Calculated properties

At the LDA level, the (001) surface of VOF (space group P41212) (6.1 Å film) shows a magnetization M of 0.67 μ_B/atom.
According to PBEsol+SOC, hexagonal FeGe has a magnetization M of 0.64 μ_B/atom. In experiments on FeGe (P213), the net moment is 0.5 μB/atom (on a bulk sample).
According to r2SCAN, VH4O2I2 (space group C2/m) has a magnetization M of 0.33 μ_B/atom.
According to r2SCAN, a (100) film of Zn2Ge3O8 (about 10 Å thick (on the ordered crystal's own axes), with Cu for the outermost Zn) has a magnetization M of 0.08 μ_B/atom.
According to PBEsol+SOC, Li3Ce2C4O12F (space group P63/mmc) (remark: doubtful: the run may have ended in a false, metastable or unconverged electronic or spin state) has a magnetization M of 0.09 μ_B/atom.
At the r2SCAN level, a (0001) film of V3Ru2Fe2 (about 12 Å thick (on the ordered crystal's own axes)) (remark: doubtful) shows a magnetization M of 0.45 μ_B/atom.
According to HSE06, RbCaVI5Cl (space group P1) has a magnetization M of 0.22 μ_B/atom.
According to PBEsol, a (11-20)-oriented RbGeVCl6 surface (space group P312, #149) (6.5 Å thick) has a magnetization M of 0.22 μ_B/atom.
According to vdW-DF, a (1 1 0)-oriented PdPtFe3Mn surface (space group Pmm2, #25) (6.4 Å thick) has a magnetization M of 2.23 μ_B/atom.
At the optPBE-vdW level, a (10-10) film of Cr2Ti (thickness ≈ 8 Å, Mn substituted for the outermost Cr) shows a magnetization M of 0.11 μ_B/atom.
At the HISS level, the (100) surface of CdCoOS (space group P4/nmm) (11.2 Å film) (remark: doubtful: the run may have ended in a false, metastable or unconverged electronic or spin state) shows a magnetization M of 0.57 μ_B/atom.
According to PBEsol, FeCoPt (space group P-6m2) has a magnetization M of 1.61 μ_B/atom.
At the PBEsol level, SnFeAg2Se2S2 (space group Pc, #7) (remark: not the ground state) shows a magnetization M of 0.50 μ_B/atom.
According to HSE06, a (0 0 1)-oriented PuSi surface (space group Pnma, #62) (11.2 Å thick) has a magnetization M of 2.95 μ_B/atom.
At the PBEsol level, a (100) film of NiYb2BaO5 (thickness ≈ 7 Å, Co substituted for the outermost Ni) (remark: doubtful) shows a magnetization M of 0.28 μ_B/atom.
According to BEEF-vdW, a (1 0 0)-oriented NiPd3Fe2 surface (space group C2/m, #12) (11.8 Å thick) has a magnetization M of 1.32 μ_B/atom.